Calculated properties

* CrPt$_{5}$P (space group P4/mmm): GGA-PBEsol ρ 17.00 g/cm3, mean NN distance 2.516 angstrom, unit-cell edge length a 3.889 angstrom, unit-cell parameter c 6.836 angstrom, mean first-shell distance at the Pt site 2.627 angstrom
* CrTiBr$_{5}$ (space group Immm): r²SCAN ρ 3.924 g/cm3, mean NN distance 2.522 angstrom, unit-cell edge length a 4.964 angstrom, b-axis length 8.390 angstrom, unit-cell parameter c 10.15 angstrom, mean first-shell distance at the Br site 2.530 angstrom
* CoCu$_{3}$Al$_{4}$ (space group Cmmm): r²SCAN ρ 5.970 g/cm3, mean NN distance 2.495 angstrom, unit-cell edge length a 5.944 angstrom, b-axis length 11.67 angstrom, unit-cell parameter c 2.866 angstrom, average distance from the Co site to its 8 nearest neighbors 2.464 angstrom
* Rb2CaMgAs2 (space group P-4m2): HSE ρ 3.348 g/cm3, mean NN distance 3.121 angstrom, unit-cell edge length a 4.861 angstrom, unit-cell parameter c 8.083 angstrom, average distance from the As site to its 4 nearest neighbors 2.862 angstrom
* CaLaN (space group P4/nmm): r²SCAN ρ 3.884 g/cm3, mean NN distance 2.846 angstrom, unit-cell edge length a 4.538 angstrom, unit-cell parameter c 8.013 angstrom, average distance from the Ca site to its 9 nearest neighbors 3.726 angstrom
* In$_{3}$GaN$_{3}$Sb (space group P3m1): r2SCAN+rVV10 ρ 6.529 g/cm3, mean NN distance 2.162 angstrom, unit-cell edge length a 3.362 angstrom, unit-cell parameter c 15.01 angstrom, average distance from the Ga site to its 4 nearest neighbors 2.000 angstrom
* Ta$_{3}$NbO$_{5}$ (space group Cm): r²SCAN ρ 11.19 g/cm3, mean NN distance 2.115 angstrom, unit-cell edge length a 10.22 angstrom, b-axis length 4.048 angstrom, unit-cell parameter c 6.790 angstrom, conventional unit-cell parameter β 130.9 °
* AuCu3-type YSn$_{3}$ (space group Pm$\bar{3}$m): GGA-PBEsol ρ 7.377 g/cm3, mean NN distance 3.284 angstrom, unit-cell edge length a 4.644 angstrom, average distance from the Y site to its 12 nearest neighbors 3.284 angstrom; vs experimental value: a = 4.667 Å (experimental value quoted from Kawashima et al.)
* Hf$_{3}$V$_{5}$Zn$_{2}$ (space group Amm2): GGA-PBEsol ρ 9.754 g/cm3, mean NN distance 2.602 angstrom, unit-cell edge length a 3.232 angstrom, b-axis length 4.393 angstrom, unit-cell parameter c 22.08 angstrom, average distance from the V site to its 12 nearest neighbors 2.825 angstrom
* TiBi$_{2}$ (space group Pnma): r²SCAN ρ 10.38 g/cm3, mean NN distance 2.963 angstrom, unit-cell edge length a 7.676 angstrom, b-axis length 4.039 angstrom, unit-cell parameter c 9.615 angstrom, average distance from the Ti site to its 9 nearest neighbors 3.084 angstrom
* Ta$_{3}$SnSi (space group Cmmm): GGA-PBEsol ρ 13.21 g/cm3, mean NN distance 2.617 angstrom, unit-cell edge length a 9.857 angstrom, b-axis length 9.992 angstrom, unit-cell parameter c 3.522 angstrom, mean first-shell distance at the Ta site 2.920 angstrom
* Ti$_{2}$W$_{3}$Sn (space group Cmmm): r²SCAN ρ 12.74 g/cm3, mean NN distance 2.748 angstrom, unit-cell edge length a 4.405 angstrom, b-axis length 13.04 angstrom, unit-cell parameter c 3.475 angstrom, average distance from the Ti site to its 14 nearest neighbors 2.975 angstrom
* KTlCdHfS$_{4}$ (space group I222): HSE ρ 5.246 g/cm3, mean NN distance 2.650 angstrom, unit-cell edge length a 6.621 angstrom, b-axis length 7.941 angstrom, unit-cell parameter c 7.979 angstrom, average distance from the Hf site to its 4 nearest neighbors 2.397 angstrom
* UMo$_{4}$Al$_{8}$ (space group I4/mmm): GGA-PBEsol ρ 6.438 g/cm3, mean NN distance 2.707 angstrom, unit-cell edge length a 9.056 angstrom, unit-cell parameter c 5.269 angstrom, average distance from the Mo site to its 10 nearest neighbors 2.682 angstrom
* Hf$_{2}$InTe$_{4}$ (space group P2/m): r²SCAN ρ 6.877 g/cm3, mean NN distance 2.963 angstrom, unit-cell edge length a 6.936 angstrom, b-axis length 3.995 angstrom, unit-cell parameter c 8.560 angstrom, conventional unit-cell parameter β 91.21 °
* La2NiSe4 (space group Fmmm): HSE ρ 6.243 g/cm3, mean NN distance 2.634 angstrom, unit-cell edge length a 6.699 angstrom, b-axis length 6.707 angstrom, unit-cell parameter c 15.45 angstrom, average distance from the Se site to its 2 nearest neighbors 2.601 angstrom